DFT results

We ran DFT-r2SCAN on Ba6CaMg (I4/mmm) (remark: doubtful: it relaxed to a cell whose proportions differ from the given one's by over 8%) and found that its electronic density of states near the Fermi level (within about 0.2 eV) is 1.489 states/eV per atom, its modulus of rigidity (Hill average) is 4.92 GPa, its modulus of elasticity (Hill average) is 12.54 GPa, its elastic stiffness constant C11 is 15.89 GPa, its elastic stiffness constant C12 is 3.70 GPa and its elastic stiffness constant C13 is 8.43 GPa.
When a (110)-oriented slab of Ta3W (thickness ~9 Å, Re replacing the outermost W atoms) is calculated with DFT-PBEsol, the electronic density of states near the Fermi level (within about 0.2 eV) is 0.934 states/eV per atom.
We ran DFT-HSE06 on the (100) surface of La6CN2 (P-1) (10.7 Å film) and found that its electronic density of states near the Fermi level (within about 0.2 eV) is 0.690 states/eV per atom.
When the (10-10) facet of Y3Bi2S (P-3m1) (14.6-Å-thick slab) is calculated with HSEsol (remark: doubtful), the electronic density of states near the Fermi level (within about 0.2 eV) is 0.330 states/eV per atom.
When Hf2ZnC (R-3m) is calculated with DFT-PBEsol, the electronic density of states near the Fermi level (within about 0.2 eV) is 0.413 states/eV per atom, the ⟨vF⟩ is 4.266 10⁵ m/s, the modulus of rigidity (Hill average) is 79.21 GPa, the modulus of elasticity (Hill average) is 198.0 GPa, the elastic stiffness constant C11 is 303.6 GPa and the elastic stiffness constant C12 is 72.74 GPa.
We ran r2SCAN+D3(BJ)-ATM+SOC on the (110) surface of HfZr2Cu (P4/mmm) (4.4 Å film) and found that its electronic density of states near the Fermi level (within about 0.2 eV) is 0.921 states/eV per atom.
When the (110) surface of Hf5Pd3 (P4/mmm) (6.9 Å film) is calculated with DFT-PBEsol, the electronic density of states near the Fermi level (within about 0.2 eV) is 1.172 states/eV per atom.
We ran v2-sregTM on Nb2Cu (I4/mcm) and found that its electronic density of states near the Fermi level (within about 0.2 eV) is 0.889 states/eV per atom.
We ran optB88-vdW on the (010) facet of V5Si (Cmmm) (18.3-Å-thick slab) and found that its electronic density of states near the Fermi level (within about 0.2 eV) is 1.136 states/eV per atom.
When the (110) facet of NbPd (P4/mmm) (11.8-Å-thick slab) is calculated with DFT-PBEsol, the electronic density of states near the Fermi level (within about 0.2 eV) is 0.882 states/eV per atom.
We ran DFT-HSE06 on a (10-10)-oriented slab of La2PdAl6 (around 10 Å in thickness, indices relative to the ordered structure's axes) and found that its electronic density of states near the Fermi level (within about 0.2 eV) is 0.363 states/eV per atom.
When a (110) film of IrRh4 (about 8 Å thick ({210} on the underlying cubic axes), with Pt for the outermost Rh) is calculated with DFT-HSE06, the electronic density of states near the Fermi level (within about 0.2 eV) is 0.945 states/eV per atom.
We ran DFT-PBEsol on the (100) surface of paramontroseite VO2 (Pnma) (9.3 Å film) and found that its electronic density of states near the Fermi level (within about 0.2 eV) is 0.422 states/eV per atom, its spin polarisation in the vicinity of the Fermi level is 95.67 % and its largest on-site spin moment is 0.977 μ_B.
When the (100) surface of TaNbNi (Fddd) (6.3 Å film) is calculated with DFT-r2SCAN, the electronic density of states near the Fermi level (within about 0.2 eV) is 1.143 states/eV per atom.
When the (001) facet of TiNiP (Pnma) (10.3-Å-thick slab) is calculated with DFT-r2SCAN, the electronic density of states near the Fermi level (within about 0.2 eV) is 0.846 states/eV per atom.
We ran DFT-HSE06 on a (11-20) film of TaWC2 (about 7 Å thick, with Nb for the outermost Ta) and found that its electronic density of states near the Fermi level (within about 0.2 eV) is 0.397 states/eV per atom.
We ran BEEF-vdW on the (010) facet of Nb2W2Mo (Fmm2) (9.0-Å-thick slab) and found that its electronic density of states near the Fermi level (within about 0.2 eV) is 0.806 states/eV per atom.
When Ru2PtNiAl4 (R-3m) is calculated with HSE03, the electronic density of states near the Fermi level (within about 0.2 eV) is 0.304 states/eV per atom.
When the (11-20) facet of CoNiW2P4 (P-3m1) (8.2-Å-thick slab) is calculated with DFT-HSE06, the electronic density of states near the Fermi level (within about 0.2 eV) is 0.385 states/eV per atom.
We ran optB88-vdW on the (110) surface of HfIrSn (F-43m) (6.7 Å film) and found that its electronic density of states near the Fermi level (within about 0.2 eV) is 1.069 states/eV per atom.
When the (100) facet of RhAgTe4 (P2/m) (10.2-Å-thick slab) is calculated with DFT-r2SCAN, the electronic density of states near the Fermi level (within about 0.2 eV) is 0.506 states/eV per atom.
When the (110) facet of YSc2CuAl3Ge2 (Amm2) (7.6-Å-thick slab) is calculated with DFT-PBEsol, the electronic density of states near the Fermi level (within about 0.2 eV) is 0.584 states/eV per atom.
When the (11-20) facet of Ru2CoNi2Al3 (R3m) (8.2-Å-thick slab) is calculated with BLYP, the electronic density of states near the Fermi level (within about 0.2 eV) is 0.899 states/eV per atom, the spin polarisation in the vicinity of the Fermi level is -38.95 % and the largest on-site spin moment is 1.816 μ_B.
We ran SG4 on ZrTaC (C2/m) and found that its electronic density of states near the Fermi level (within about 0.2 eV) is 0.708 states/eV per atom.
We ran DFT-PBEsol on the (100) surface of Ir2PdSi2 (P4/mbm) (14.0 Å film) and found that its electronic density of states near the Fermi level (within about 0.2 eV) is 0.434 states/eV per atom.
We ran TM on the (001) surface of Ti4VN4 (I4/m) (8.4 Å film) and found that its electronic density of states near the Fermi level (within about 0.2 eV) is 0.490 states/eV per atom.
When the (110) facet of V2MoPd (P4/mmm) (6.5-Å-thick slab) is calculated with DFT-HSE06, the electronic density of states near the Fermi level (within about 0.2 eV) is 0.583 states/eV per atom.
We ran r2SCAN+rVV10 on FePbO3 (R-3) and found that its electronic density of states near the Fermi level (within about 0.2 eV) is 0.413 states/eV per atom, its spin polarisation in the vicinity of the Fermi level is -100 % and its largest on-site spin moment is 1.719 μ_B. In the lab, FePbO3 (charge-ordered orthorhombic perovskite superstructure, Cmcm) shows an ordered moment of 3.8 μB (for Fe, 2 K, neutron powder diffraction).
When a (100)-oriented slab of TiPt3 (thickness ~8 Å, Ir replacing the outermost Pt atoms) is calculated with v2-sregTM, the electronic density of states near the Fermi level (within about 0.2 eV) is 0.878 states/eV per atom.
When Ir5Co4 (I4/mmm) is calculated with DFT-HSE06 (remark: not the ground state), the electronic density of states near the Fermi level (within about 0.2 eV) is 0.666 states/eV per atom, the spin polarisation in the vicinity of the Fermi level is -8.40 % and the largest on-site spin moment is 2.301 μ_B.
We ran r2SCAN+SOC on the (11-20) facet of IrB (iridium monoboride) (P-6m2) (10.6-Å-thick slab) and found that its electronic density of states near the Fermi level (within about 0.2 eV) is 0.440 states/eV per atom.
When the (001) facet of WPd4 (I4/m) (7.6-Å-thick slab) is calculated with r2SCAN+SOC, the electronic density of states near the Fermi level (within about 0.2 eV) is 0.840 states/eV per atom.